DFT results

LuO4W in #13, at 20 GPa; r2SCAN meta-GGA (remark: without LO-TO splitting); highest phonon wavenumber at q = 0 (without LO–TO splitting) 906 1/cm
YScGe2 in Amm2; SevenNet-0 (machine-learned potential) (remark: without LO-TO splitting); highest phonon wavenumber at q = 0 (without LO–TO splitting) 182 1/cm
Sb3AlN3P in P3m1; MACE-MPA-0 (machine-learned potential) (remark: without LO-TO splitting); highest phonon wavenumber at q = 0 (without LO–TO splitting) 564 1/cm
AlP in #136, -1.5% uniaxial strain along [001]; DFT (PBEsol) (remark: without LO-TO splitting); highest phonon wavenumber at q = 0 (without LO–TO splitting) 466 1/cm
AsLa2N in #123; PET-OMat-S (machine-learned potential) (remark: without LO-TO splitting); highest phonon wavenumber at q = 0 (without LO–TO splitting) 200 1/cm
HfOs4Pt in #216; DFT (PBEsol) (remark: without LO-TO splitting); highest phonon wavenumber at q = 0 (without LO–TO splitting) 267 1/cm
AgMgNaS4Sn in #82; r2SCAN meta-GGA (remark: without LO-TO splitting); highest phonon wavenumber at q = 0 (without LO–TO splitting) 349 1/cm
Bi2Ca in #11, on the lattice of CaSb2; MACE-MPA-0 (machine-learned potential) (remark: without LO-TO splitting); highest phonon wavenumber at q = 0 (without LO–TO splitting) 183 1/cm
rock-salt YN in Fm-3m, +1% biaxial strain in the (001) plane; PET-OMAD-S (machine-learned potential) (remark: without LO-TO splitting); highest phonon wavenumber at q = 0 (without LO–TO splitting) 258 1/cm
GaIn4P2Sb3 in #160; r2SCAN meta-GGA (remark: without LO-TO splitting); highest phonon wavenumber at q = 0 (without LO–TO splitting) 336 1/cm
FeIr2Rh in I-4m2, at 4 GPa; DFT (PBEsol) (remark: without LO-TO splitting); highest phonon wavenumber at q = 0 (without LO–TO splitting) 227 1/cm
ScAs3Se6 in R3m; rVV10 (remark: without LO-TO splitting); highest phonon wavenumber at q = 0 (without LO–TO splitting) 272 1/cm
1T-SnSe2 in P-3m1, +2% uniaxial strain along [0001]; rev-vdW-DF2 (remark: without LO-TO splitting); highest phonon wavenumber at q = 0 (without LO–TO splitting) 238 1/cm
AsLaRh in #109, -2.25% biaxial strain in the (001) plane; PET-OMat-S (machine-learned potential) (remark: without LO-TO splitting); highest phonon wavenumber at q = 0 (without LO–TO splitting) 225 1/cm
TiO2-II in Pbcn, -0.5% biaxial strain in the (001) plane; r2SCAN meta-GGA (remark: without LO-TO splitting); highest phonon wavenumber at q = 0 (without LO–TO splitting) 828 1/cm; vs experiment: unstrained TiO2 (rutile, P42/mnm): highest zone-centre phonon 826.6 cm⁻¹ (B2g mode, Raman scattering)
ScZnAlO4 in R3m; DFT (PBEsol) (remark: without LO-TO splitting); highest phonon wavenumber at q = 0 (without LO–TO splitting) 695 1/cm
PSiSr in #129; r2SCAN meta-GGA (remark: without LO-TO splitting); highest phonon wavenumber at q = 0 (without LO–TO splitting) 538 1/cm
Nb3Te2 in I4/mmm, +2% biaxial strain in the (001) plane; r2SCAN+D3(BJ) (remark: without LO-TO splitting); highest phonon wavenumber at q = 0 (without LO–TO splitting) 269 1/cm
MnSn in P213; DFT (PBEsol) (remark: without LO-TO splitting); highest phonon wavenumber at q = 0 (without LO–TO splitting) 247 1/cm
MgHg4STe4 in I-4m2, +1.5% biaxial strain in the (001) plane; DFT (PBEsol) (remark: without LO-TO splitting); highest phonon wavenumber at q = 0 (without LO–TO splitting) 260 1/cm
Ca2OPo in #129; PET-MAD-S 1.6 (machine-learned potential) (remark: without LO-TO splitting); highest phonon wavenumber at q = 0 (without LO–TO splitting) 410 1/cm
PtTaZr in #129; DFT (PBEsol) (remark: without LO-TO splitting); highest phonon wavenumber at q = 0 (without LO–TO splitting) 188 1/cm
SiSe2 in I-42d; r2SCAN meta-GGA (remark: without LO-TO splitting); highest phonon wavenumber at q = 0 (without LO–TO splitting) 448 1/cm; vs experiment: SiSe2 (bulk chain structure of edge-sharing tetrahedra, Ibam): highest zone-centre phonon 515 cm⁻¹ (Raman)
CuO6Y3 in #2; MACE-MPA-0 (machine-learned potential) (remark: without LO-TO splitting); highest phonon wavenumber at q = 0 (without LO–TO splitting) 597 1/cm